First-principles data

Task: estimate the DFT-PBEsol result for Ga₃AsSb₂ (P3m1) (2 GPa).
Answer: V/N 25.7 Å^3/atom

Q: What does MACE-MPA-0 (machine-learned potential) give for TaRu₂Ge (Fm3̄m)?
A: The V/N is 14.6 Å^3/atom.

Task: estimate the DFT-r2SCAN result for Zr₂TiC₃ (I4/mmm).
Answer: V/N 12.2 Å^3/atom

Q: What does PET-MAD-S 1.6 (machine-learned potential) give for GaAl₄N₂As₃ (R3m) (+1.5% (0001) biaxial strain)?
A: The V/N is 17.8 Å^3/atom.

Q: What does DFT-HSE06 give for SrCa2F6 (P-31m) (+1.6% biaxial strain in the (0001) plane)?
A: The V/N is 17.1 Å^3/atom.

Task: estimate the DFT-r2SCAN result for MgCN2 (R-3m).
Answer: V/N 10.8 Å^3/atom

In the lab, unstrained SiC (R3m) shows a volume of 10.33 Å³/atom (diffraction).
Q: What does DFT-r2SCAN give for SiC (P3m1) (-1.5% (112̄0) biaxial strain)?
A: The V/N is 10.1 Å^3/atom.

Q: What does rSCAN give for AgCuCdGeS₄ (I4̄)?
A: The V/N is 21.3 Å^3/atom.

Task: estimate the DFT-HSE06 result for Ti₃In₅ (Pmmm).
Answer: V/N 19.8 Å^3/atom

Task: estimate the DFT-r2SCAN result for In₂SnBi₂ (C2/m).
Answer: V/N 29.5 Å^3/atom

Experimentally, CsZn4P3 (P4/mmm) has a volume of 21.56 Å³/atom (200 K, diffraction).
Task: estimate the DFT-PBEsol result for CsZn₄P₃ (R3̄m).
Answer: V/N 20.6 Å^3/atom

Q: What does DFT-PBEsol give for CaLaAgCu (F-43m)?
A: The V/N is 23.8 Å^3/atom.